Computed values

According to r²SCAN+rVV10, chalcopyrite ZnGeP2 (I-42d) has a V/N of 19.7 Å3/atom. When it is measured, the volume is 20.05 Å³/atom (diffraction). At the r2SCAN level, the (011) surface of Bi3Ni2CoO8 (Pmc21, no. 26) (remark: may be polar) shows a surface formation energy of 0.59 J/m². According to HSE06, K2CuAlP2 (P-4m2, no. 115) has a calculated electronic band gap of 1.04 eV. At the r²SCAN+rVV10 level, the (110) surface of La3AlO6 (Cmc21) shows a semilocal ionization energy of 5.03 eV and an electron affinity (semilocal DFT) of 0.34 eV. According to r2SCAN, Tl2Pd2O7 (Fd-3m) has a ρ_calc of 9.36 g/cm^3 and a cohesive energy of 3.66 eV atom⁻¹. According to HSE06, HfH2TeO6 (P1) has a calculated min. direct gap of 4.76 eV. At the HSE06 level, open-framework Si (Si24) (Cmcm) shows a calculated electronic band gap of 1.03 eV. In the lab, it shows a band gap of 1.3 eV (orthorhombic o-Si24 (CAS zeolite type), quasidirect, approximate). At the HSE06 level, MgHf7O6N6 (Pa-3, no. 205) shows a calculated electronic band gap of 3.23 eV.